Computed values

In6N2As3Sb (P3m1, no. 156); PET-MAD-S 1.6 (machine-learned potential); bulk modulus 65 GPa
SrLaCu10 intermetallic (P6/mmm, no. 191); SevenNet-0 (machine-learned potential); bulk modulus 91 GPa
β-GaN; GFN1-xTB (tight binding); bulk modulus 97 GPa [observed: GaN (P63mc): bulk modulus = 210 GPa (isotropic average of measured elastic constants)]
PdAu3 intermetallic (P-6m2, no. 187); r²SCAN+rVV10; bulk modulus 170 GPa
Fe2PtNi5 intermetallic (Pmm2, no. 25); EAM (force field); bulk modulus 175 GPa
potassium bismuth hafnium oxide KBiHf2O6 (P4/mmm, no. 123); MACE-MPA-0 (machine-learned potential); bulk modulus 167 GPa
Al3PAs2 (P6_3mc, no. 186); GFN1-xTB (tight binding); bulk modulus 68 GPa
MnFeNi6 intermetallic (P4/mmm, no. 123); PET-OMat-S (machine-learned potential); bulk modulus 172 GPa
scandium nitride ScN (Fm-3m, no. 225), in the unit cell of TbN; PET-OMat-S (machine-learned potential); bulk modulus 58 GPa
ordered In0.75Al0.25As (Pmm2, no. 25); PET-OMAD-S+D3(BJ) (machine-learned potential); bulk modulus 62 GPa
Ga4TeSe2S (P3m1); PBE+D3(BJ); bulk modulus 30 GPa
ordered SnTe0.5S0.5 (P4/mmm, no. 123); PET-OMat-S (machine-learned potential); bulk modulus 46 GPa